First-principles data

When rhombohedral Ca3Pt7B2 in #166 is calculated with PBE, the theoretical band gap is 0.00 eV. When trigonal Ca3Cu2Zn2P4 in #164 is calculated with HSE06, the theoretical band gap is 0.65 eV. We ran HSE06 on orthorhombic AgCuS in #63 and found that its theoretical band gap is 1.11 eV. Measurements on AgCuS (room-temperature orthorhombic (beta), Cmc21) find a band gap of 1.25 eV (powder, 300 K, diffuse reflectance). When tetragonal Cs2TiI4Cl2 in #139 is calculated with HSE06, the theoretical band gap is 1.69 eV.